{"compound": "AlAgTe2", "space_group": "#122", "system": "Co-for-Al substitution, 1 out of 8", "method": "DD-RSH-CAM", "remark": "doubtful: the step to a band edge, which was taken from another method's bands, may not hold here", "calculated maximum bandgap in the neighbourhood of the Fermi energy [eV]": 1.595, "measured": "undoped AlAgTe2 (chalcopyrite, I-42d): band gap = 2.35 eV"}
{"compound": "CsBC2F8", "space_group": "#11", "system": "O-for-F substitution (site 2 of 5), 1 out of 16", "method": "HSE", "calculated maximum bandgap in the neighbourhood of the Fermi energy [eV]": 4.677, "calculated occupied-unoccupied gap [eV]": 2.921, "M_tot per cell [Bohr magnetons]": 1, "highest spin moment of any atom [Bohr magnetons]": 0.344}
{"compound": "Cu2Rb3CsAs2", "space_group": "#6", "system": "Sn-for-As substitution (9-fold site), x_Sn = 12.5%", "method": "HSE", "calculated maximum bandgap in the neighbourhood of the Fermi energy [eV]": 0.641, "calculated occupied-unoccupied gap [eV]": 0.641, "M_tot per cell [Bohr magnetons]": 1, "highest spin moment of any atom [Bohr magnetons]": 0.160}
{"compound": "GaIn5Se4S2", "space_group": "#156", "system": "P-for-S substitution (site 2 of 2), 1 out of 6", "method": "HSE06+D3(BJ)", "calculated maximum bandgap in the neighbourhood of the Fermi energy [eV]": 0.608, "calculated occupied-unoccupied gap [eV]": 0.094, "M_tot per cell [Bohr magnetons]": 1, "highest spin moment of any atom [Bohr magnetons]": 0.354}
{"compound": "InKP", "space_group": "#12", "system": "neutral Li at an interstitial site, 36-atom supercell", "method": "r²SCAN+D4", "calculated maximum bandgap in the neighbourhood of the Fermi energy [eV]": 0.797, "calculated occupied-unoccupied gap [eV]": 0.000}
{"compound": "double perovskite TaLuBa2O6", "method": "TASK", "calculated maximum bandgap in the neighbourhood of the Fermi energy [eV]": 4.690, "calculated occupied-unoccupied gap [eV]": 4.690}
{"compound": "Y2MgS4", "space_group": "#36", "system": "neutral F at an interstitial site, 42-atom supercell", "method": "HSE", "calculated maximum bandgap in the neighbourhood of the Fermi energy [eV]": 2.213, "calculated occupied-unoccupied gap [eV]": 0.000, "measured": "undoped Y2MgS4 (monoclinic): band gap = 2.38 eV"}
{"compound": "2H-AlAgO2", "system": "As-for-Ag substitution, 1 out of 8", "method": "r²SCAN", "calculated maximum bandgap in the neighbourhood of the Fermi energy [eV]": 0.825, "calculated occupied-unoccupied gap [eV]": 0.000, "measured": "undoped AlAgO2 (β, cristobalite type): band gap = 2.95 eV"}
{"compound": "La2Be2O5", "space_group": "#15", "method": "r²SCAN", "calculated maximum bandgap in the neighbourhood of the Fermi energy [eV]": 4.439, "calculated occupied-unoccupied gap [eV]": 4.439}
{"compound": "MnCl2Br2", "space_group": "#2", "method": "DD-r²SCANH", "calculated maximum bandgap in the neighbourhood of the Fermi energy [eV]": 1.141, "calculated occupied-unoccupied gap [eV]": 1.141, "highest spin moment of any atom [Bohr magnetons]": 3.332}
{"compound": "Cu2CaSiS4", "space_group": "#121", "method": "DD-r²SCANH", "calculated maximum bandgap in the neighbourhood of the Fermi energy [eV]": 3.160, "calculated occupied-unoccupied gap [eV]": 3.160}
{"compound": "Ba2SrWO6", "space_group": "C2/m", "system": "Se substituting for O (5-fold site), 1 in 24", "method": "HSE", "calculated maximum bandgap in the neighbourhood of the Fermi energy [eV]": 3.663, "calculated occupied-unoccupied gap [eV]": 3.663}
{"compound": "Zr2Hf2S3Se5", "space_group": "#6", "system": "In-for-Zr substitution (next to 1 S and 5 Se), 1 out of 4", "method": "HSE06+D3(BJ)", "calculated maximum bandgap in the neighbourhood of the Fermi energy [eV]": 1.021, "calculated occupied-unoccupied gap [eV]": 0.000}
{"compound": "ThBaK2S4", "space_group": "#10", "method": "HSE", "calculated maximum bandgap in the neighbourhood of the Fermi energy [eV]": 3.218, "calculated occupied-unoccupied gap [eV]": 3.218}
{"compound": "hexagonal Mg3BN3", "system": "Sc-for-Mg substitution (3-fold site), 1 out of 18", "method": "HSE", "calculated maximum bandgap in the neighbourhood of the Fermi energy [eV]": 1.740, "calculated occupied-unoccupied gap [eV]": 0.000}
{"compound": "GaCsH4", "space_group": "#62", "method": "HISS", "calculated maximum bandgap in the neighbourhood of the Fermi energy [eV]": 6.645, "calculated occupied-unoccupied gap [eV]": 6.645}
{"compound": "Y2GeO5", "space_group": "#15", "method": "HSE", "calculated maximum bandgap in the neighbourhood of the Fermi energy [eV]": 5.878, "calculated occupied-unoccupied gap [eV]": 5.878}
{"compound": "B-V2O5", "space_group": "#15", "method": "r²SCAN", "calculated maximum bandgap in the neighbourhood of the Fermi energy [eV]": 1.639, "calculated occupied-unoccupied gap [eV]": 1.639, "measured": "V2O5 (Pmmn): band gap = 2.3 eV"}
{"compound": "sillimanite (Al2SiO5)", "space_group": "Pnma", "system": "Cu substituting for Al (6-fold site), 1 in 8", "method": "GW (G0W0@r²SCAN)", "remark": "doubtful", "calculated maximum bandgap in the neighbourhood of the Fermi energy [eV]": 3.388, "measured": "undoped Al2SiO5 (Pnma): band gap = 9.1 eV (single crystal, XPS valence edge plus core-level electron energy loss onset)"}
{"compound": "Ag2CdGeTe4", "space_group": "I-4", "method": "B1WC", "remark": "doubtful", "calculated maximum bandgap in the neighbourhood of the Fermi energy [eV]": 0.734}
{"compound": "Mg2SnSiN4", "space_group": "I-42m", "system": "In substituting for Si, 1 in 5", "method": "r²SCAN+rVV10", "calculated maximum bandgap in the neighbourhood of the Fermi energy [eV]": 1.815, "calculated occupied-unoccupied gap [eV]": 0.000}
{"compound": "LiCrP2O7", "space_group": "P21", "system": "As substituting for O (site 1 of 7), 1 in 28", "method": "SOGGA", "calculated maximum bandgap in the neighbourhood of the Fermi energy [eV]": 1.003, "calculated occupied-unoccupied gap [eV]": 1.003}
{"compound": "Zn5CdS4Se2", "space_group": "#6", "method": "r²SCAN+D4", "calculated maximum bandgap in the neighbourhood of the Fermi energy [eV]": 2.042, "calculated occupied-unoccupied gap [eV]": 2.042}
{"compound": "In2Ba3O4S2", "space_group": "#139", "system": "neutral O vacancy defect, 33-atom supercell", "method": "HSE", "calculated maximum bandgap in the neighbourhood of the Fermi energy [eV]": 1.043, "calculated occupied-unoccupied gap [eV]": 1.043}
{"compound": "AuGa5Te8", "space_group": "C2", "method": "HSEsol", "calculated maximum bandgap in the neighbourhood of the Fermi energy [eV]": 0.542, "calculated occupied-unoccupied gap [eV]": 0.542}
{"compound": "Ge2Bi2Te5", "space_group": "#160", "system": "Sb-for-Ge substitution (site 2 of 2), 1 out of 8", "method": "HSE", "calculated maximum bandgap in the neighbourhood of the Fermi energy [eV]": 0.339, "calculated occupied-unoccupied gap [eV]": 0.000}
{"compound": "Bi2Sb2S3Te3", "system": "2D sheet", "method": "HSE", "calculated maximum bandgap in the neighbourhood of the Fermi energy [eV]": 0.526, "calculated occupied-unoccupied gap [eV]": 0.526}
{"compound": "fergusonite LaNbO4", "space_group": "C2/c", "system": "Gd substituting for La, 1 in 4", "method": "HSE12s", "calculated maximum bandgap in the neighbourhood of the Fermi energy [eV]": 5.378, "calculated occupied-unoccupied gap [eV]": 5.378, "M_tot per cell [Bohr magnetons]": 7, "highest spin moment of any atom [Bohr magnetons]": 6.966, "measured": "LaNbO4 (C2/c): optical gap = 4.35 eV (from a fit that allows for excitons, at an unstated temperature, by diffuse reflectance, on a powder)"}
{"compound": "wolframite-type NbScO4", "system": "Er-for-Nb substitution, 1 out of 4", "method": "DD-RSH-CAM", "remark": "doubtful", "calculated maximum bandgap in the neighbourhood of the Fermi energy [eV]": 4.465, "measured": "NbScO4 (P2/c): optical gap = 4.8 eV (from a fit with excitons, not a Tauc plot, at room temperature, by diffuse reflectance, on a powder)"}
{"compound": "CdInBr3", "space_group": "#62", "method": "LDA", "calculated maximum bandgap in the neighbourhood of the Fermi energy [eV]": 2.254, "calculated occupied-unoccupied gap [eV]": 2.254}
{"compound": "alpha-cristobalite SiO2", "space_group": "P41212", "system": "C substituting for O, 3.12% C", "method": "GGA-PBEsol", "remark": "doubtful", "calculated maximum bandgap in the neighbourhood of the Fermi energy [eV]": 2.268, "measured": "undoped SiO2 (quartz, P3121): band gap = 9.0 eV (approximate)"}
{"compound": "zircon-type VYO4", "system": "Sn-for-vanadium substitution, 1 out of 6", "method": "r²SCAN", "calculated maximum bandgap in the neighbourhood of the Fermi energy [eV]": 3.314, "calculated occupied-unoccupied gap [eV]": 0.000, "measured": "undoped VYO4 (I41/amd): band gap = 3.8 eV"}